Calculated properties

We ran revPBE on EuAuSb (space group P63/mmc) and found that its a-axis length is 4.773 Å and its c is 8.541 Å. In experiments on it, a = 4.669, c = 8.486 Å (diffraction).
When monoclinic MnB₄ (space group P2₁/c) is calculated with rev-vdW-DF2, the a-axis length is 5.430 Å, the cell length b is 5.346 Å, the c is 5.463 Å and the crystallographic angle β is 114.88 deg. In the lab, it shows a = 5.476, b = 5.367, c = 5.502 Å (monoclinic, Peierls-distorted, single crystal, 300 K, P21/c setting, single-crystal X-ray diffraction, on the paper's own axes).
When tetragonal Zn₃P₂S₈ (space group P4̄n2) is calculated with PBE+D3, the a-axis length is 7.704 Å and the c is 9.100 Å. Experiment gives it a = 7.823, c = 9.053 Å (diffraction).
When orthorhombic Fe₃Al₂Si₄ (space group Cmcm) is calculated with DFT-r2SCAN, the a-axis length is 3.626 Å, the cell length b is 12.121 Å and the c is 9.977 Å. Experiment gives it a = 3.669, b = 12.385, c = 10.147 Å (293 K, diffraction, on the paper's own axes).
We ran revPBE+D3 on body-centered cubic K and found that its a-axis length is 5.213 Å. Experiment gives it a = 5.34 Å (bcc, 298 K).
When PrB6 (space group Pm-3m) is calculated with r2SCAN+D3, the a-axis length is 4.127 Å. Measurements on it find a = 4.12 Å (D2_1 (CaB6 type)).
When Na2B8O13 (space group P21/c) is calculated with HSEsol, the a-axis length is 8.422 Å, the cell length b is 17.779 Å, the c is 6.493 Å and the crystallographic angle β is 96.83 deg.
When monoclinic KEuPSe₄ (space group P2₁/m) is calculated with vdW-DF2, the a-axis length is 7.166 Å, the cell length b is 7.136 Å, the c is 9.108 Å and the crystallographic angle β is 107.02 deg. Measurements on it find a = 6.847, b = 6.952, c = 9.044 Å (crystal structure refinement, on the paper's own axes).
We ran vdW-DF-cx on rock-salt RbBr (space group Fm-3m) and found that its a-axis length is 6.892 Å. Experiment gives it a = 6.87 Å (NaCl structure).
When Heusler Ni2NbGa (space group Fm-3m) is calculated with HSE06+D3, the a-axis length is 5.844 Å. When it is measured, a = 5.956 Å (experimental value quoted from Waki et al.).
We ran DFT-PBEsol on Nowotny–Juza LiZnN and found that its a-axis length is 4.854 Å. In experiments on it, a = 4.877 Å (fluorite type).
When chalcopyrite AgFeSe2 (space group I-42d) is calculated with DFT-PBE, the a-axis length is 5.912 Å and the c is 11.039 Å.
We ran OFR2 on alpha-Ti and found that its a-axis length is 2.917 Å and its c is 4.619 Å. Experiment gives it a = 2.95, c = 4.683 Å (α, hcp, commercially pure).
When tetragonal AuI (space group P4₂/ncm) is calculated with DFT-PBEsol, the a-axis length is 4.205 Å and the c is 14.177 Å. In experiments on it, a = 4.35 Å (AuI type, tetragonal).
When monoclinic TeCl₄ (space group C2/c) is calculated with r2SCANh, the a-axis length is 17.344 Å, the cell length b is 10.673 Å, the c is 15.577 Å and the crystallographic angle β is 116.83 deg.
When tetragonal Na₃SbS₄ (space group P4̄2₁c) is calculated with LAK, the a-axis length is 7.131 Å and the c is 7.437 Å. When Na3SbS4 (P-421c) is measured, a = 7.16, c = 7.291 Å (tetragonal, powder, structural analysis from earlier work).
When tetragonal NbIr (space group P4/mmm) is calculated with LAK, the a-axis length is 2.899 Å and the c is 3.885 Å. In the lab, it shows a = 2.85, c = 3.861 Å (diffraction).
We ran LAK on spinel MnCr₂S₄ (space group Fd3̄m) and found that its a-axis length is 10.240 Å. Experimentally, it has a = 10.07 Å (spinel).
When beta-Nb₃Br₈ is calculated with revPBE (remark: it relaxed far from the starting structure), the a-axis length is 7.239 Å and the c is 53.132 Å. In the lab, it shows a = 7.08, c = 38.975 Å (β).
We ran MS2 on Rb (space group Im-3m) and found that its a-axis length is 5.640 Å. In experiments on Rb (Im-3m), a = 5.585 Å (bcc, 0 K).
When cubic PdGa (space group P2₁3) is calculated with OFR2, the a-axis length is 4.883 Å. Measurements on it find a = 4.89 Å (powder X-ray diffraction).
When Rh is calculated with OFR2, the a-axis length is 3.786 Å. In the lab, it shows a = 3.8 Å (fcc).
We ran r2SCAN+D4 on LaTi2Al20 (space group Fd-3m) and found that its a-axis length is 14.603 Å. As measured, it has a = 14.771 Å (298 K, diffraction).
When scheelite CaWO₄ is calculated with DFT-PBE, the a-axis length is 5.305 Å and the c is 11.523 Å. Experimentally, it has a = 5.24, c = 11.35 Å (scheelite, powder, XRD).